monoclinic WCr2B3 (#12)
functional: SevenNet-0 (machine-learned potential)
softest optical mode frequency at q = 0 (negative if unstable): 95.69 1/cm

hexagonal WReS4 (#187)
functional: GGA-PBE
magnetization M: 0.10 μB/atom

hexagonal Ti6SeS5 (#187)
functional: GGA-PBEsol
electronic DOS in a window of about ±0.4 eV centered on the Fermi energy: 0.566 states/eV per atom

trigonal BiNb2SbS4 (#164), on the lattice of BiNb2AsS4
functional: GGA-PBE
remark: doubtful
electronic DOS in a window of about ±0.2 eV centered on the Fermi energy: 0.211 states/eV per atom

cubic VN (vanadium mononitride) (#225)
functional: DFT-LDA
mean atomic volume: 8.3 A^3/atom
measured: volume 8.77 Å³/atom (diffraction)

orthorhombic Ca3In2As4 (#58), -1.5% biaxial strain in the (010) plane
functional: MACE-MPA-0 (machine-learned potential)
strain energy Es: 3.436 meV per atom
mean in-plane stress σ∥ (positive = tensile): -1.420 GPa

tetragonal AlInN2 (#123)
functional: GGA-PBE
heat of formation: -0.16 eV/atom

GaNbCGe (P3m1)
functional: MACE-MPA-0 (machine-learned potential)
GH: 16.93 GPa
E_Hill: 46.92 GPa
elastic stiffness constant C11: 92.96 GPa
elastic stiffness constant C12: 68.54 GPa
elastic stiffness constant C13: 45.10 GPa
elastic stiffness constant C33: 113.2 GPa

awaruite (FeNi3), +1% uniaxial strain along [111]
functional: GGA-PBE
magnetization M: 1.19 μB/atom
measured: unstrained Fe0.25Ni0.75 (Pm-3m): saturation moment per atom 1.22 μB (single crystal, 300 K, atomically ordered, volume magnetization)

monoclinic ScGa3O6 (#8)
functional: GFN1-xTB (tight binding)
remark: without LO-TO splitting
top zone-centre optical mode: 690 1/cm

tetragonal W6PdZn (#123)
functional: GGA-PBE
lattice parameter along the a axis: 4.028 angstrom
unit-cell parameter c: 7.722 angstrom
ρ: 16.90 g/cm3
average nearest-neighbor distance: 2.783 angstrom
shortest Zn–neighbor distance in the first coordination shell: 2.776 angstrom
longest center-to-vertex distance in the Zn coordination polyhedron: 2.848 angstrom

ZrN (P63/mmc)
functional: r²SCAN
remark: doubtful
Fermi-surface average of vF: 4.736 10⁵ m/s

tetragonal AgCuAl4 (#123)
functional: MACE-MPA-0 (machine-learned potential)
GH: 19.66 GPa
E_Hill: 54.12 GPa
elastic stiffness constant C11: 125.8 GPa
elastic stiffness constant C12: 33.29 GPa
elastic stiffness constant C13: 68.77 GPa
elastic stiffness constant C33: 73.72 GPa

rhombohedral germanium monotelluride, -0.5% biaxial strain in the (11-20) plane
functional: GGA-PBEsol
remark: without LO-TO splitting
top zone-centre optical mode: 121 1/cm
measured: unstrained GeTe (rhombohedral, R3m): highest zone-centre phonon 140 cm⁻¹ (A1 mode, Raman)

monoclinic ScInN2 (#12), +0.5% biaxial strain in the (001) plane
functional: DFT-LDA
electron band mass: 0.44 m_e

monoclinic MgAl4GeN6 (#8)
functional: TPSS
computed band gap: 3.28 eV

tetragonal Hf2Rh3Zn3 (#99), +1% biaxial strain in the (001) plane
functional: GGA-PBE
mean atomic volume: 16.1 A^3/atom

HTT lanthanum copper oxide, +2% uniaxial strain along [001], other dimensions held
functional: PET-MAD-S 1.6 (machine-learned potential)
strain energy Es: 4.183 meV per atom
σ (uniaxial, tension positive): 4.952 GPa

A15 Nb3Pt (Pm-3n), +3% biaxial strain in the (111) plane, other dimensions held
functional: GGA-PBEsol
electronic DOS in a window of about ±0.2 eV centered on the Fermi energy: 1.278 states/eV per atom
strain energy Es: 42.31 meV per atom
mean in-plane stress σ∥ (positive = tensile): 12.68 GPa

tetragonal TaNb2W4Al (#123), +3.6% biaxial strain in the (110) plane
functional: PET-MAD-S 1.6 (machine-learned potential)
mean atomic volume: 17.1 A^3/atom

rhombohedral BiAlO3 (#160), at 5 GPa
functional: GGA-PBE
electron band mass: 0.26 m_e

hexagonal rubidium magnesium trifluoride, +2.4% biaxial strain in the (0001) plane
functional: GGA-PBEsol
mean atomic volume: 14.4 A^3/atom

monoclinic GeSiO4 (#4), +1.6% uniaxial strain along [001]
functional: RPBE+D3
electron band mass: 0.64 m_e

orthorhombic NbTi3Si8 (#25), -1% uniaxial strain along [100]
functional: PET-OMat-S (machine-learned potential)
strain energy Es: 0.907 meV per atom
σ (uniaxial, tension positive): -1.978 GPa